Simulation summary

At the DFT (PBE) level, NiRu₃Si₈ (space group Pm3̄m, #221) shows a V/N of 14.7 A^3/atom.
At the MACE-MPA-0+D3(BJ) (machine-learned potential) level, CdI2-type MgI₂ shows a V/N of 34.0 A^3/atom. When it is measured, the volume is 34.18 Å³/atom (150 K, diffraction).
According to DFT (PBE), Ge₃Sn₂Si₃ (space group Cm, #8) has a V/N of 25.5 A^3/atom.
At the DFT (PBEsol) level, Pd (space group Fd3̄m, #227) shows a V/N of 15.4 A^3/atom. Measurements on Pd (Fm-3m) find a volume of 14.71 Å³/atom (diffraction).
According to DFT (PBE), Cs₂Y₂Cd₂TeSe₅ (space group Amm2, #38) has a V/N of 34.4 A^3/atom.
According to PET-MAD-S 1.6 (machine-learned potential), Ti₃SeS₂ (space group Cm, #8) has a V/N of 15.7 A^3/atom.
According to DFT (PBEsol), CdSnAs2 (space group R-3m) has a V/N of 22.2 A^3/atom.
According to MACE-MPA-0+D3(BJ) (machine-learned potential), Sr₂TiSnO₆ (space group I4/m, #87) has a V/N of 12.7 A^3/atom.
According to bond-order (force field), ZnCd₃Te₄ (space group P4̄3m, #215) has a V/N of 32.3 A^3/atom.
According to DFT (PBEsol), GeSiO₄ (space group P2₁/c, #14) has a V/N of 8.6 A^3/atom.
According to r2SCAN meta-GGA, Ta₂O₅ (space group Cmmm, #65) has a V/N of 13.9 A^3/atom. In the lab, Ta2O5 (Pmmm) shows a volume of 12.73 Å³/atom (diffraction).
At the MACE-MPA-0+D3(BJ) (machine-learned potential) level, ZnSnO3 (space group C2/m) shows a V/N of 12.5 A^3/atom.
According to r2SCAN+D3(BJ), SiC (space group C2/m, #12) has a V/N of 10.7 A^3/atom. As measured, SiC (R3m) has a volume of 10.33 Å³/atom (diffraction).
According to PET-OMat-S (machine-learned potential), PtSTe (space group P3m1) has a V/N of 22.1 A^3/atom.
According to SevenNet-0 (machine-learned potential), HfNi₃ (space group P6₃/mmc, #194) has a V/N of 12.9 A^3/atom.
According to PET-MAD-S 1.6 (machine-learned potential), antifluorite Na2Se (space group Fm-3m) has a V/N of 25.9 A^3/atom. As measured, it has a volume of 26.31 Å³/atom (diffraction).
At the DFT (PBE) level, SrCaC2O6 (space group Pmc21) shows a V/N of 12.8 A^3/atom. In the lab, SrCaC2O6 (Pmc21) shows a volume of 12.24 Å³/atom (diffraction).
At the Stillinger-Weber (force field) level, Zn₁₀S₆TeSe₃ (space group P1, #1) shows a V/N of 21.7 A^3/atom.
According to DFT (PBE), KLiTa₂O₆ (space group R3, #146) has a V/N of 12.9 A^3/atom.
According to r2SCAN meta-GGA, SnGe₂O₆ (space group C2/c, #15) has a V/N of 13.3 A^3/atom.
At the DFT-LDA level, Cs₄WSeO₆ (space group P3, #143) shows a V/N of 24.5 A^3/atom.
At the MACE-MPA-0+D3(BJ) (machine-learned potential) level, β-InSe (space group P63/mmc) shows a V/N of 30.4 A^3/atom.
At the PET-OMat-S (machine-learned potential) level, Rb₂PdTe₂ (space group Immm, #71) shows a V/N of 36.3 A^3/atom.
According to PET-OMat-S (machine-learned potential), Cu2SnS3 (space group Cc) has a V/N of 20.4 A^3/atom. Experimentally, it has a volume of 20.11 Å³/atom (diffraction).
At the PET-OMAD-S+D3(BJ) (machine-learned potential) level, Hf₃S₄Se₂ (space group C2/m, #12) shows a V/N of 21.1 A^3/atom.
According to PET-OMat-S (machine-learned potential), TaNbN2 (space group Amm2) has a V/N of 11.0 A^3/atom.
According to SevenNet-0 (machine-learned potential), Ti2Fe3Ga (space group P63/mmc) has a V/N of 13.2 A^3/atom.
According to DFT (PBE), Pt₂GeSi (space group Pmc2₁, #26) has a V/N of 16.2 A^3/atom.
At the RPBE level, HfZr₃Si₄S₄ (space group I4mm, #107) shows a V/N of 17.4 A^3/atom.
At the DFT (PBEsol) level, wurtzite BP shows a V/N of 11.6 A^3/atom. In the lab, BP (F-43m) shows a volume of 11.68 Å³/atom (diffraction).
According to DFT-LDA, CdO (space group Fm-3m) has a V/N of 12.6 A^3/atom. In the lab, it shows a volume of 12.94 Å³/atom (diffraction).
According to DFT (PBE), α-NaS (space group P-62m) has a V/N of 23.3 A^3/atom. Measurements on NaS (R-3m) find a volume of 26.23 Å³/atom (diffraction).